Calculated properties

rubidium niobate (RbNbO3) (P4mm)
functional: r²SCAN
formation energy per atom: -2.7 eV per atom

CuLaS2 (P2_1/c)
functional: r²SCAN
formation energy per atom: -1.7 eV per atom

CaSnS2 (P4/mmm)
functional: r2SCAN+rVV10
formation energy per atom: -1.5 eV per atom

MgP4SrZn4 (P2/m)
functional: PBEsol
formation energy per atom: -0.5 eV per atom

Ho2O6TiZn (P2_1/m)
functional: PBEsol
formation energy per atom: -3.1 eV per atom

FePS (P2_1/c)
functional: r²SCAN
formation energy per atom: -0.5 eV per atom

B6Mg2Rh (C2/m)
functional: r²SCAN
formation energy per atom: -0.1 eV per atom

OsSi3Sr (I4mm)
functional: r²SCAN
formation energy per atom: -0.4 eV per atom

Ge2TeSe (P21/c)
functional: r2SCAN+rVV10
formation energy per atom: -0.1 eV per atom

BiBr2F (Immm)
functional: vdW-DF-cx
formation energy per atom: -1.3 eV per atom

lanthanum oxide iodide (LaOI) (P4/nmm)
functional: r2SCAN+rVV10
formation energy per atom: -3.1 eV per atom

YSn3Sb4 (Pm-3m)
functional: PBE
formation energy per atom: -0.2 eV per atom

CaP2Ru2 (I4/mmm)
functional: PBEsol
formation energy per atom: -1.0 eV per atom

D019 YAl3 (P63/mmc)
functional: r2SCAN+rVV10
formation energy per atom: -0.5 eV per atom
observed: formation enthalpy = -185.6 kJ/mol (Calvet calorimetry)

I2Pb3Se3Sn (R3m)
functional: r2SCAN+rVV10
formation energy per atom: -0.6 eV per atom

GaAl (P-3m1)
functional: r²SCAN
formation energy per atom: 0.1 eV per atom